| Formula | Symmetry | System | measured | Functional | Remark | Result |
|---|---|---|---|---|---|---|
| Ca1 S2 | Immm | - | - | DFT (LDA) | doubtful: differences from other cells or methods may come from unequal k-meshes, smearings or other settings; without LO-TO splitting | highest phonon wavenumber at q = 0 (without LO–TO splitting) 392 cm-1 |
| In2 Sn1 Te5 | P1 | - | - | hybrid DFT (HSE06) | - | wavenumber of the lowest-lying optical phonon at the Brillouin zone centre (negative if imaginary) 29.10 cm-1 |
| Hf3 N4 Ta1 | Pmm2 | +1.5% strain applied along the [100] axis | - | DFT (r2SCAN) | - | ρ(300 K) 25 uOhm cm |
| Nb1 Rh1 | Pm-3m | - | - | vdW-DF-cx+SOC | - | near-Fermi-level density of states (DOS, window half-width ≈ 0.2 eV) 1.748 states/eV per atom |
| orthorhombic CuGeO3 | - | (001) plane strained biaxially by +1% | - | optB86b-vdW+U | not the ground state | magnetic moment 0.2 μB per atom |
| In2 Li1 Pt1 | Fm-3m | - | - | DFT (PBEsol) | - | volume per atom 17 Å³ per atom |
| low-pressure Mg3BN3 | - | (0001) plane strained biaxially by -1.5% | - | DFT (PBEsol) | - | wavenumber of the lowest-lying optical phonon at the Brillouin zone centre (negative if imaginary) 49.60 cm-1 |
| Bi2 O7 Te2 | C2/m | +2% strain along [100], no Poisson relaxation | - | TASK | - | theoretical band gap E_g 3.8 eV |
| Mg2 O4 Si1 | Cmc21 | (001) plane strained biaxially by +1.2% | unstrained Mg2 O4 Si1 (forsterite, Pnma): band gap = 8.8 eV (298 K, approximate value) | HSE12 | - | theoretical band gap E_g 7.1 eV |
| Ag5 In1 Sr1 | I-4m2 | - | - | DFT (r2SCAN) | - | a 7.270 Å; c-axis lattice parameter 5.558 Å; mass density 8.386 g/cc; nearest-neighbor distance averaged over all atoms 2.840 Å |
| Ag1 Cu1 Ti1 | I4mm | - | - | DFT (r2SCAN) | without LO-TO splitting | highest phonon wavenumber at q = 0 (without LO–TO splitting) 250 cm-1 |
| SnGe3Se3Te | Pm | -2.4% biaxial strain in the (001) plane | - | rVV10 | - | theoretical direct band gap 0.485 eV |
| Mg2 Se1 Te1 | P3m1 | (0001) plane strained biaxially by -1% | - | DFT (PBEsol) | - | volume per atom 29 Å³ per atom |
| H6 Ir1 Y1 | R-3m | - | - | DFT (PBEsol) | - | electron band mass 0.54 m_0 |
| Au2 Ca1 Hf1 | P4/mmm | - | - | hybrid DFT (HSE06) | - | volume per atom 22 Å³ per atom |
| Cr3Si-type V3Pt | - | - | volume = 13.95 Å³/atom (diffraction) | CHGNet 0.3.0 (machine-learned potential) | - | volume per atom 14 Å³ per atom |